crystal & symmetry & case & method & electron affinity [eV] & observed \\
\hline
Cd3SSeTe(010) & Imm2 & 11.1 Å film & PW91 & 4.4 & - \\
2H-WS2 & P63/mmc & sheet, 3 layers & r2SCAN+rVV10 & 4.1 & WS2 (R3m): electron affinity = 3.62 eV (film, 1 layer, inverse photoemission with UPS) \\